Computed values

tetragonal LaNi2Si2 [I4/mmm, No. 139] by GGA-PBE -> shear modulus of elasticity 61.2 GPa, modulus of elasticity in tension 157 GPa
LiPdSn2Bi2 [F222] by GGA-PBE -> mean atomic volume 23.7 Å^3/atom
tetragonal YGeB [I41md, No. 109] by r2SCAN meta-GGA -> E_form -0.53 eV per atom
orthorhombic ScVIr5B3 [Cmmm, No. 65] by GGA-PBE -> E_form -0.53 eV per atom
trigonal GdVWO6 [P312, No. 149] by r2SCAN meta-GGA -> E_form -2.86 eV per atom
orthorhombic Cu3SbSe3 [Pnma, No. 62] by r²SCAN+rVV10 -> E_form -0.17 eV per atom [measured: formation enthalpy = -164 kJ/mol (powder, 298 K, EMF)]
tetragonal Al3BP4O16 [I-4, No. 82] by r2SCAN meta-GGA -> E_form -2.75 eV per atom
orthorhombic Gd2IrGe [Amm2, No. 38] by r2SCAN meta-GGA -> magnetization M 0.02 μB per atom
LuNi4PbB [F-43m] by r2SCAN meta-GGA -> magnetization M 0.00 μB per atom
orthorhombic Al(SO4)F [Pna21, No. 33] by HSE06 hybrid DFT -> E_form -2.27 eV per atom
tetragonal Li2CrO4 (lithium chromate) [I-4, No. 82], no spin by GGA-PBE -> density 2.38 g cm⁻³, cohesive energy 4.87 eV per atom [measured: Li2CrO4 (phenacite structure, R-3): density = 2.426 g/cm³]
monoclinic Li2NiF5 [Cm, No. 8] by r²SCAN+U -> magnetization M 0.00 μB per atom
tetragonal Ra7SrO8 [P4/mmm, No. 123] by r²SCAN, of the electrons alone -> refractive index n 1.983, refractive index anisotropy (Δn) 0.002
monoclinic Tl4Cu2Fe4O9 [C2, No. 5] by r2SCAN meta-GGA -> density 6.93 g cm⁻³, cohesive energy 4.37 eV per atom
rhombohedral Na3ScO2(N3)2 [R-3m, No. 166] by HSE06 hybrid DFT -> calculated minimum direct band gap 5.23 eV
hexagonal HfCo3B2 [P6/mmm, No. 191], compare: mixture by DFT-LDA -> DFT-LDA atomic volume 9.68 Å^3/atom, LDA-calculated formation enthalpy ΔHf at 0 K -0.686 eV per atom [measured: volume = 10.27 Å³/atom (diffraction)]
BeTiF4 [I41/a] by r²SCAN+U -> density 3.71 g cm⁻³, energy relative to the most stable decomposition products 86 meV per atom
tavorite-type LiMg(SO4)F by r2SCAN meta-GGA -> magnetization M 0.00 μB per atom
Li2ZrN2 [P-3m1] by r2SCAN meta-GGA -> density 4.37 g cm⁻³, cohesive energy 5.00 eV per atom
LuCo2Ge2 [I4/mmm] by GGA-PBE -> density 9.42 g cm⁻³, cohesive energy 4.89 eV per atom, electronic density of states at the Fermi level N(EF) 0.58 per eV per atom
cubic CoScTe [F-43m, No. 216] by r²SCAN+rVV10 -> mean atomic volume 18.0 Å^3/atom
monoclinic KSb(AsO4)2 [C2/m, No. 12] by HSE06 hybrid DFT -> calculated minimum direct band gap 4.24 eV, calculated band gap in the presence of spin-orbit coupling 4.08 eV
Nb3Ni4IrPt2 [C2/m] by r2SCAN meta-GGA -> incompressibility 243 GPa
Li2CuAsO4 [Pmn21] by r2SCAN meta-GGA -> mean atomic volume 10.9 Å^3/atom